Computed values

Within HSE03, the (010) surface plane of orthorhombic TiSiO₄ (No. 65) (film thickness 15.7 Å) is found to have a VBM depth below vacuum of 8.37 eV. Within LDA, the (101̄0) surface plane of 2H-Si (H-passivated thin film, t = 10.0 Å) is found to have a VBM depth below vacuum of 4.54 eV. Within PBEsol, the (11-20) surface of MgCdS2 (P3m1) (8.1 Å film) is found to have a VBM depth below vacuum of 6.32 eV. The (0001) surface of ilmenite-type LiNbO3 (R-3) (14.2 Å film) was studied in PBE, where its VBM depth below vacuum equals 6.91 eV. A sheet of AlP was studied in revPBE+D3(BJ), where its VBM depth below vacuum equals 5.28 eV. Within PBE, a (10-11) film of NaNbO3 (about 9 Å thick) is found to have a VBM depth below vacuum of 6.41 eV. Within HSE06@PBE, the (10-10) surface of wurtzite CdS (P63mc) (3.6 Å film) is found to have a VBM depth below vacuum of 6.36 eV. When CdS (P63mc) is measured, the ionisation energy is 7.26 eV (photoemission). Within r2SCAN+D4, the (112̄0) surface plane of rhombohedral SbAs (No. 160) (film thickness 14.2 Å) is found to have a VBM depth below vacuum of 4.75 eV. Within PBEsol, the (001) surface plane of scheelite-type WPbO₄ (film thickness 12.3 Å) is found to have a VBM depth below vacuum of 7.35 eV. Within PBE, the (100) surface plane of tetragonal GaLaBaO₄ (No. 107) (film thickness 7.9 Å) is found to have a VBM depth below vacuum of 4.41 eV. Within PBE, a sheet of YOCl is found to have a VBM depth below vacuum of 7.46 eV. Within r2SCAN, a sheet of Bi₂Pb₃Sb₄Te₁₂ is found to have a VBM depth below vacuum of 5.36 eV. The (11-20) surface of Hg4CdSeTe4 (R3m) (9.1 Å film) was studied in PBEsol, where its VBM depth below vacuum equals 5.03 eV. Within HSE06@PBE, a sheet of 2H-MoTe₂ (3-layer stack) is found to have a VBM depth below vacuum of 4.86 eV. As measured, MoTe2 (P63/mmc) has an ionisation energy of 4.9 eV ((0001) face, photoemission). The (112̄0) surface plane of rhombohedral InScCdO₄ (No. 160) (film thickness 7.0 Å) was studied in r2SCAN, where its VBM depth below vacuum equals 5.81 eV. Within rVV10, a sheet of orthorhombic Ga₂AlN₃ (No. 42) (3-layer stack) is found to have a VBM depth below vacuum of 5.58 eV. The (101̄0) surface plane of trigonal GaSc₂N₃ (No. 164) (film thickness 10.8 Å) was studied in LAK, where its VBM depth below vacuum equals 4.47 eV. The (11-20) surface of MgZnO2 (P3m1) (6.5 Å film) was studied in PBEsol, where its VBM depth below vacuum equals 5.81 eV. The (110) surface of CsCl-type CsI (Pm-3m) (19.1 Å film) was studied in rSCAN, where its VBM depth below vacuum equals 5.21 eV. In experiments on CsI (Pm-3m), the ionisation energy is 6.4 eV (photoemission threshold). The (11-20) surface of ZnSiN2 (P3m1) (7.7 Å film) was studied in r2SCAN+D3(BJ), where its VBM depth below vacuum equals 5.27 eV. Within HSE06@PBE, the (010) surface plane of α′-Ga₂S₃ (No. 9) (film thickness 9.6 Å) is found to have a VBM depth below vacuum of 6.90 eV. Within rev-vdW-DF2, the (110) surface plane of herzenbergite (SnS) (film thickness 3.8 Å) is found to have a VBM depth below vacuum of 5.41 eV. Experiment gives SnS (Pnma) an ionisation energy of 4.71 eV (single crystal, 300 K, XPS). The (001) surface plane of galena (PbS) (No. 225) (film thickness 9.0 Å) was studied in PBEsol, where its VBM depth below vacuum equals 4.48 eV. Measurements on PbS (Fm-3m) find an ionisation energy of 5 eV (photoemission threshold). The (112̄0) surface plane of trigonal InGaAsSb (No. 156) (film thickness 8.7 Å) was studied in revPBE, where its VBM depth below vacuum equals 4.82 eV. The (100) surface plane of orthorhombic Hg₃Cd₂SeTe₄ (No. 44) (film thickness 6.8 Å) was studied in PBEsol, where its VBM depth below vacuum equals 5.09 eV. Within HSE06@PBE, a sheet of HfO2 (P-3m1) (2 layers) is found to have a VBM depth below vacuum of 9.10 eV. Within PBEsol, the (112̄0) surface plane of rhombohedral BiTlTe₂ (No. 166) (film thickness 4.5 Å) is found to have a VBM depth below vacuum of 4.71 eV. Within HSE06@PBE, the (100) surface plane of orthorhombic GaAlN₂ (No. 29) (film thickness 13.7 Å) is found to have a VBM depth below vacuum of 6.55 eV. Within PBE, a phosphorus substitutional in a sheet of C (x_P = 3.12%) is found to have a VBM depth below vacuum of 4.40 eV. A sheet of trigonal PtS₂ (No. 164) (3-layer stack) was studied in rSCAN, where its VBM depth below vacuum equals 5.68 eV. The (0001) surface plane of corundum-type Lu₂S₃ (film thickness 6.0 Å) was studied in PBE, where its VBM depth below vacuum equals 4.56 eV. The (112̄0) surface plane of rhombohedral BiSb₃ (No. 160) (film thickness 6.6 Å) was studied in PBE+D3, where its VBM depth below vacuum equals 4.34 eV.